## Ni3Pd (Fm-3m), at 8 GPa
LDA results
total magnetic moment per atom: 0.37 Bohr magnetons per atom
experiment: Ni0.75Pd0.25 (alloy, Fm-3m) at ambient pressure: saturation moment per atom = 0.59 μB

## Fe3Co4Pt (Cmmm)
PW91 results
total magnetic moment per atom: 1.89 Bohr magnetons per atom

## Bi1 Fe2 La1 O6 (No. 155), FM
WC results
total magnetic moment per atom: 0.60 Bohr magnetons per atom

## vanadium dioxide (VO2) (No. 136), fixed NbO2 cell
SCAN results
total magnetic moment per atom: 0.33 Bohr magnetons per atom